WTiO4 in Cmmm / PET-MAD-S 1.6 (machine-learned potential) / lowest zone-center optical phonon frequency (negative if imaginary): 109.2 1/cm
tetragonal SnGeC14 in #115 / GFN1-xTB (tight binding) / volume per atom: 7.3 Å³/atom
trigonal Ga2SeS in #164 / DFT (LDA) (remark: without LO-TO splitting) / highest phonon wavenumber at q = 0 (without LO–TO splitting): 345 1/cm [experimental value: GaSe0.5S0.5 (alloy, layered hexagonal, P63/mmc): highest zone-centre phonon 340 cm⁻¹ (Raman spectroscopy)]
monoclinic SnGeSb4Te8 in #8, (001)-plane biaxial strain: +2.4% / DFT-PBEsol / length of lattice vector a: 13.93 angstrom / unit-cell parameter b: 6.177 angstrom / c-axis length: 12.15 angstrom / density ρ: 6.061 g cm⁻³ / average nearest-neighbor distance: 2.882 angstrom / min. Sn–1NN distance: 2.890 angstrom
rhombohedral Cd3ZnS3Se in #160 / HSEsol / calculated electronic band gap: 2.06 eV
trigonal Zr4Nb2C3N3 in #164, under uniaxial strain of +1.2% in the [11-20] direction / DFT-PBEsol / D(E) averaged from about 0.4 eV below to about 0.4 eV above EF: 0.298 states/eV per atom / strain energy Es: 2.195 meV per atom / longitudinal stress in uniaxial tension (+) or compression (−): 4.930 GPa
body-centered tetragonal ZnO / DFT-PBE / volume per atom: 13.0 Å³/atom [experimental value: ZnO (P63mc): volume 11.90 Å³/atom (293 K, diffraction)]
orthorhombic Mn2NiZnAl4 in #47, (001)-plane biaxial strain: -4.5% / DFT-PBE / volume per atom: 13.1 Å³/atom
orthorhombic Ag5PS4Cl2 in #38, (010)-plane biaxial strain: +1.6% / GLLB-SC / calculated minimum vertical band gap: 2.855 eV
Fe2Ni in Fm-3m / DFT-r2SCAN / enthalpy of formation: 0.39 eV per atom
Al4P3As in Cm, +1.2% biaxial strain in the (001) plane / PBE0@PBE / calculated minimum vertical band gap: 3.050 eV
Cs2Mn6O13 in C2/m / PBE+U / volume per atom: 13.3 Å³/atom
Ta3SbO10 in Pmm2, +2.4% uniaxial strain along [001], other dimensions held / DFT-PBEsol / calculated minimum vertical band gap: 1.661 eV
rhombohedral MgCdCo2O4 in #160 / PET-OMat-S (machine-learned potential) / second-order elastic constant C44: 28.28 GPa / Voigt-Reuss-Hill Poisson ratio ν_VRH: 0.368 / isotropic aggregate VP: 5.567 km s⁻¹ / isotropic aggregate VS: 2.542 km s⁻¹ / Debye temperature from elastic wave velocities: 359.4 K
monoclinic Ag2Cu2TeO6 in #12, in the unit cell of Na2Cu2TeO6 / DFT-PBEsol / net magnetic moment μ: 0.00 μ_B/atom
SnIn2Se2Te2 in R3m / rev-vdW-DF2 / enthalpy of formation: -0.36 eV per atom